According to MACE-MPA-0 (machine-learned potential), Ta₃AsP₂ (P-6m2) has an E_f of -0.74 eV per atom.
According to DFT (LDA), a tellurium dopant on a sulfur site (TeS) (next to 1 Ag, 2 Cr and 1 Ti) in AgCrTiS₄ (I2₁2₁2₁) (1 in every 16 substituted) has a calculated energy gap between occupied and unoccupied states of 0.000 eV.
According to PET-MAD-S 1.6 (machine-learned potential), RaI₄ (P-1) has a Voigt–Reuss–Hill shear modulus of 5.97 GPa, a Young's modulus (Voigt–Reuss–Hill average) of 15.50 GPa, an isotropic Poisson ratio (VRH) of 0.298, a longitudinal wave speed cL in a polycrystal of 1.947 km s⁻¹, an aggregate shear-wave velocity VS of 1.044 km s⁻¹ and a Debye characteristic temperature from elastic data of 97.97 K.
At the DFT (r2SCAN) level, AlB2-type ScB2 (P6/mmm) shows a lattice parameter a of 3.142 angstrom and a lattice parameter c of 3.527 angstrom. Measurements on ScB2 (P6/mmm) find a = 3.146, c = 3.518 Å (hexagonal).
According to DFT (r2SCAN), MgCdZn2Si2O8 (Pm) has an E_f of -2.26 eV per atom.
At the r2SCAN-L level, a neutral Ta interstitial in TaMoSSe3 (P3m1) (48-atom cell, from the pure elements) (remark: doubtful: it includes the strain energy of another functional's geometry) shows a formation enthalpy of 0.58 eV.
At the hybrid DFT (HSE06) level, Ti substituting for Sc in ScFe2CP (Cmcm) (1 in 6) shows a density of electronic states g(E) within roughly 0.4 eV on either side of the Fermi level of 0.300 states/eV per atom.
According to DFT (PBEsol), the (100) surface plane of La₄BBrCl₄ (C2/m) (slab thickness = 8.6 Å) has a density of electronic states g(E) within roughly 0.2 eV on either side of the Fermi level of 0.452 states/eV per atom.
At the PET-MAD-S 1.6 (machine-learned potential) level, the (100) surface plane of Sr₂Pd (I4/mcm) (slab thickness = 14.9 Å) shows a surface energy of 0.40 J/m^2.
At the DFT (LDA) level, Ge₃As₂P (C2/m) (remark: doubtful: it includes the strain energy of another functional's geometry) shows an E_f of 0.00 eV per atom.
According to HSEsol, neutral silicon on the iron site (SiFe) in CaFe₂SiP (I4mm) (25-atom supercell) has a density of electronic states g(E) within roughly 0.4 eV on either side of the Fermi level of 0.437 states/eV per atom.
According to DFT (r2SCAN), La₃TiAlS₇ (P6₃) has a lattice parameter a of 10.11 angstrom and a lattice parameter c of 6.295 angstrom.
According to HISS, a zirconium dopant on a vanadium site (Zr_V) (next to 3 F and 3 O) in V₄O₃F₅ (Imm2) (1 in every 12 substituted) has a net spin magnetization integrated over the cell of 26 μB.
At the PET-OMAD-S (machine-learned potential) level, Ca₆Cu₆As₃PSb₂ (P-6) shows a bulk modulus of 70 GPa.
According to DFT (LDA), Zr₅Ru (C2/m) has a density of electronic states g(E) within roughly 0.2 eV on either side of the Fermi level of 1.242 states/eV per atom.
At the DFT (PBEsol) level, the (010) surface plane of BaScAuS₃ (P2₁/m) (slab thickness = 9.8 Å) shows a surface energy of 0.55 J/m^2.
At the rVV10 level, a niobium dopant on a molybdenum site (NbMo) (site 1 of 2) in WTiMo₂S₈ (P3m1) (1 in every 6 substituted) shows a ΔE_sub of -0.60 eV.
At the hybrid DFT (HSE06) level, the (11-20) surface plane of FeCo₃Pd₂ (P3m1) (slab thickness = 6.5 Å) (remark: doubtful: it includes the strain energy of another functional's geometry) shows a surface energy of 1.55 J/m^2.
At the hybrid DFT (HSE06) level, a neutral Al-on-Ti antisite in HfTiAl2 (P4/mmm) (32-atom cell) shows a density of electronic states g(E) within roughly 0.4 eV on either side of the Fermi level of 0.501 states/eV per atom.
At the DFT (PBEsol) level, MgZn₃S₄ (Cm) shows a calculated maximum gap around the Fermi energy of 2.293 eV and a calculated energy gap between occupied and unoccupied states of 2.293 eV. As measured, Zn0.75Mg0.25S (alloy, P63mc) has a band gap of 3.95 eV (film, 300 K, optical transmission).
According to DFT (PBEsol), Mg3Ir2RhIn3 (P-62m) has an atomic volume of 17.5 Å^3/atom.
According to r2SCAN+rVV10, a manganese dopant on an iron site (MnFe) in Cs₄KLiFe₂F₁₂ (R-3m) (1 in every 4 substituted) (remark: doubtful: it includes the strain energy of another functional's geometry) has a ΔE_sub of -0.90 eV.
According to DFT (r2SCAN), an indium dopant on a mercury site (InHg) (site 1 of 3) in Hg₅O₄Br₂ (Ibam) (1 in every 20 substituted) has a lattice parameter a of 6.243 angstrom, a lattice constant b of 11.96 angstrom, a lattice parameter c of 11.77 angstrom, a doped-site bond distance d_avg, averaged over the 4 nearest neighbours of 2.114 angstrom and a change in average atomic volume of -0.115 %.
At the PBEsol+U level, a phosphorus dopant on an oxygen site (PO) in fluorite plutonium dioxide (12.5% P substitution) (remark: doubtful: the cells may be in different spin or electronic states, so their differences needn't come from the stated change) shows a density of electronic states g(E) within roughly 0.4 eV on either side of the Fermi level of 0.704 states/eV per atom, a spin polarisation near the Fermi level of 56.88 %, a net spin magnetization integrated over the cell of 18 μB and a maximum spin magnetic moment on a single atom of 4.007 μB.
According to v2-sregTM, a selenium dopant on an antimony site (SeSb) in a sheet of GeSbTe₃ (1 in every 8 substituted) has a density of electronic states g(E) within roughly 0.4 eV on either side of the Fermi level of 0.451 states/eV per atom.
At the MACE-MPA-0 (machine-learned potential) level, Mg₄ZrTiO₈ (P-1) shows a bulk modulus of 132 GPa.
According to GFN1-xTB (tight binding), Sn₆Ge₁₄As (P1) (large pair separation) has an energy change ΔE on forming the pair from isolated defects of 0.141 eV.
According to hybrid DFT (HSE06), an indium dopant on a tin site (InSn) in Pb₆Sn₂S₇Se (Pmmm) (1 in every 4 substituted) (remark: doubtful: it includes the strain energy of another functional's geometry) has a ΔE_sub of 0.17 eV.
According to r2SCAN+rVV10, CaAg₂SnS₄ (I-42m) has a calculated maximum gap around the Fermi energy of 1.393 eV and a calculated energy gap between occupied and unoccupied states of 1.393 eV.
According to DD-RSH-CAM, the neutral silicon vacancy (VSi) in K₃SiTe₃ (C2/m) (28-atom supercell) has a calculated maximum gap around the Fermi energy of 2.156 eV and a calculated energy gap between occupied and unoccupied states of 2.156 eV.
According to DFT (r2SCAN), the (110) surface plane of Ta₃Nb₄Mn (P4/mmm) (slab thickness = 4.5 Å) (remark: doubtful: the cells may be in different spin or electronic states, so their differences needn't come from the stated change) has a surface energy of 2.24 J/m^2.
According to DFT (LDA), the (010) surface plane of GaAl₂PSb₂ (Cm) (slab thickness = 8.4 Å) has an electron affinity χ of 4.17 eV.